Calculated properties

In₄GaN₂As₃ (space group R3m); DFT (PBEsol); formation energy per atom 0.1 eV/atom
Ti₂TaWCo₈ (space group R3m), +2% biaxial strain in the (0001) plane; EAM (force field); cell volume per atom 13 Å^3/atom
ordered Sn₀.₁₂₅Si₀.₈₇₅C (space group P3m1), -3% uniaxial strain along [0001], other dimensions held; PBE+D3; E_strain 16.58 meV/atom; longitudinal stress in uniaxial tension (+) or compression (−) -16.31 GPa
CaAuGe (space group P6̄2m); PET-OMAD-S (machine-learned potential); formation energy per atom -0.7 eV/atom
Co4GeSi3 (space group R3), +1.5% biaxial strain in the (0001) plane, other dimensions held; DFT (r2SCAN); E_strain 7.698 meV/atom; direction-averaged in-plane stress σip (positive for tension) 7.333 GPa
ordered In₀.₇₅Al₀.₂₅N (space group Cm), -0.75% biaxial strain in the (001) plane; PET-OMAD-S (machine-learned potential); cell volume per atom 14 Å^3/atom
InAl2B3N6 (space group Amm2); PET-OMAD-S+D3(BJ) (machine-learned potential); lowest optical phonon frequency at Γ (imaginary shown as negative) -383.5 cm⁻¹
CaBaS2 (space group R-3m); rSCAN; cell volume per atom 28 Å^3/atom
Pb2SiSe4 (space group P21/c), +2% uniaxial strain along [001]; DFT (PBE); cell volume per atom 31 Å^3/atom; vs expt.: unstrained Pb2SiSe4 (P21/c): volume = 27.97 Å³/atom (diffraction)
rock salt LaAs (space group Fm3̄m); DFT (PBE); Voigt–Reuss–Hill shear modulus 42.01 GPa; E_VRH 104.1 GPa; elastic constant C11 154.3 GPa; elastic constant C12 22.64 GPa; elastic constant C44 30.85 GPa
hexagonal CrSi₂, -2.4% uniaxial strain along [0001]; DFT (PBEsol); lowest optical phonon frequency at Γ (imaginary shown as negative) 204.8 cm⁻¹
ordered Li₂AuSi₀.₅Sn₀.₅ (space group R3m); MACE-MPA-0 (machine-learned potential); formation energy per atom -0.5 eV/atom
MgIn (space group P-6m2); DFT (PBE); lowest optical phonon frequency at Γ (imaginary shown as negative) 102.3 cm⁻¹
In₂Bi₂Te₃ (space group R3̄m); DFT (LDA); electronic DOS in a window of about ±0.2 eV centered on the Fermi energy 0.313 states/eV per atom
La₂LuAl₃O₉ (space group Cmmm), at 3 GPa; DFT (PBE); effective mass of electrons 0.54 m0
TiSi₂GeO₈ (space group P1̄); MACE-MPA-0 (machine-learned potential); cell volume per atom 9 Å^3/atom
rhombohedral BiAlO₃; DFT (r2SCAN); unit cell dimension a 5.369 angstrom; cell parameter along the c axis 13.32 angstrom; mass per unit volume 8.504 g/cm^3; average nearest-neighbor distance ⟨dNN⟩ 1.961 angstrom; vs expt.: a = 5.375, c = 13.391 Å (powder), density = 8.201 g/cm³ (perovskite, from unit-cell volume)
ordered In₀.₅Al₀.₅P₀.₇₅As₀.₂₅ (space group R3m), -2.4% biaxial strain in the (0001) plane; SevenNet-0 (machine-learned potential); cell volume per atom 23 Å^3/atom
In₈N₇As (space group R3); PET-OMat-S (machine-learned potential); elastic constant C44 50.21 GPa; Poisson's ratio (Hill) 0.298; vL (polycrystal) 4.775 km/s; speed of sound (shear waves, polycrystal) 2.563 km/s; ΘD (elastic) 336.8 K
Mn3FeSi4 (space group R3); DFT (PBE); cell volume per atom 11 Å^3/atom
Ta2Se5 (space group P2/m); PET-MAD-S 1.6 (machine-learned potential); cell volume per atom 28 Å^3/atom
Hg4TeSe2S (space group P-42m); WC (remark: doubtful: it includes the strain energy of another functional's geometry); formation energy per atom -0.1 eV/atom
MnRh2O4 (space group Fd-3m); DFT (PBE); maximum spin magnetic moment on a single atom 3.780 μB
Mg₄ZrGeO₈ (space group C2/m); rigid-ion Morse (force field) (remark: without LO-TO splitting); maximum zone-center phonon frequency (no LO-TO splitting) 861 cm⁻¹